First-principles data

When tetragonal Ga₂SiTe (I4̄2d, no. 122) is calculated with r2SCAN, the atomic volume is 25.8 Å^3/atom.
When monoclinic stannous selenide (P2₁/m, no. 11) is calculated with LDA, the atomic volume is 25.3 Å^3/atom. Experiment gives SnSe (Fm-3m) a volume of 27.27 Å³/atom (diffraction).
We ran r2SCAN+D3(BJ)-ATM on cubic cadmium(II) selenide (F4̄3m, no. 216) and found that its atomic volume is 28.5 Å^3/atom. As measured, CdSe (P63mc) has a volume of 28.05 Å³/atom (diffraction).
When tetragonal Sc₃AgIn₂ (P4/mmm, no. 123) is calculated with PBEsol, the atomic volume is 20.9 Å^3/atom.
When orthorhombic SrCaAuAl (Amm2, no. 38) is calculated with SevenNet-0 (machine-learned potential), the atomic volume is 29.6 Å^3/atom.
We ran CHGNet 0.3.0 (machine-learned potential) on orthorhombic Rh₂Sn₃Pb (Fmm2, no. 42) and found that its atomic volume is 21.2 Å^3/atom.
We ran PBEsol on PdSe (P42/m) and found that its atomic volume is 19.5 Å^3/atom. In the lab, PdSe (P42/mbc) shows a volume of 19.50 Å³/atom (153 K, diffraction).
When orthorhombic Rb₃KC₄O₄ (Amm2, no. 38) is calculated with PBEsol, the atomic volume is 17.6 Å^3/atom.
When monoclinic WSSe (Pm, no. 6) is calculated with PET-OMAD-S+D3(BJ) (machine-learned potential), the atomic volume is 17.7 Å^3/atom.
When W4Pt4Ag3Au (I4mm) is calculated with r2SCAN, the atomic volume is 16.1 Å^3/atom.
We ran SOGGA11 on orthorhombic calcium pyroantimonate (Imma, no. 74) and found that its atomic volume is 13.4 Å^3/atom. When Ca2Sb2O7 (Fd-3m) is measured, the volume is 12.27 Å³/atom (diffraction).
We ran r2SCAN on orthorhombic Sc₂Cu₂Al₂InSn (Cmmm, no. 65) and found that its atomic volume is 17.8 Å^3/atom.
We ran PET-OMat-S (machine-learned potential) on trigonal Cs₂CoSeSF (P3m1, no. 156) and found that its atomic volume is 23.9 Å^3/atom.
When tetragonal Zr₂Ni₂Ag (P4/mbm, no. 127) is calculated with EAM (force field), the atomic volume is 16.6 Å^3/atom.
When hexagonal KCoCl₃ (P6₃/mmc, no. 194) is calculated with PBEsol, the atomic volume is 22.9 Å^3/atom.
When In2AlAs2Sb (Cm) is calculated with PBEsol, the atomic volume is 28.2 Å^3/atom.